DFT (PBEsol) predicts that a two-dimensional crystal of palladium thiophosphate (No. 164) (2L) has a valence band maximum below the vacuum level of 6.31 eV.
MACE-MPA-0 (machine-learned potential) predicts that AlGaMg2O8Sc2 (No. 6) has a formation energy per atom of -3.04 eV/atom.
Experimentally, undoped ZnTe (F-43m) has a band gap of 2.39 eV (2 K). r²SCAN+rVV10 gives Al_Zn in zinc telluride (No. 216) (12.5% Al substitution) a theoretical largest energy gap near the Fermi level of 1.606 eV and a theoretical occupied-unoccupied gap of 0.000 eV.
DFT (PBEsol) predicts that the (111) facet of nickel disilicide (No. 225) (12.4 Å thick film) has an average nearest-neighbor distance of 2.317 angstrom, a slab thickness between the outermost nuclei of 10.68 angstrom and a closest atom–atom distance of 2.299 angstrom.
PBE+D3(BJ) predicts that neutral Vac_Cd in defect chalcopyrite cadmium gallium telluride (No. 82) (35-atom simulation cell) (remark: doubtful) has a net magnetic moment of the simulation cell (spin only) of 0.247 μ_B and a largest on-site spin moment of 0.053 μ_B.
DFT (PBE) gives the (100) facet of ordered Hf0.5Zr0.5O2 (No. 59) (7.2 Å thick film) an average nearest-neighbor distance of 2.020 angstrom, a slab thickness between the outermost nuclei of 5.739 angstrom and a closest atom–atom distance of 1.998 angstrom.
DFT (PBE) gives CdMgS4Zn2 (No. 160) a unit-cell edge length a of 3.969 angstrom and a length of lattice vector c of 39.17 angstrom.
optB88-vdW gives neutral Ta_i in S4TaW (No. 8) (pure-element reservoirs, 36-atom supercell) (remark: doubtful: it includes the strain energy of another functional's geometry) an E_form of -1.23 eV.
PET-MAD-S 1.6 (machine-learned potential) gives neutral Vac_Pd (site 1 of 3) in tetragonal palladium sulfide (32-atom cell, Pd-rich growth conditions) an E_form of 2.34 eV.
DFT (r2SCAN) gives the (11-20) facet of AlN2Nb (No. 166) (8.7 Å thick film) an E_surf of 2.73 J/m².
PBEsol+D3(BJ) gives the (11-20) surface of GaAlInP3 (P3m1) (7.9 Å film) (remark: doubtful: it includes the strain energy of another functional's geometry) an E_surf of 1.04 J/m².
rSCAN gives the (11-20) facet of CGeSiSn (No. 160) (7.5 Å thick film) a CBM depth below vacuum of 4.41 eV.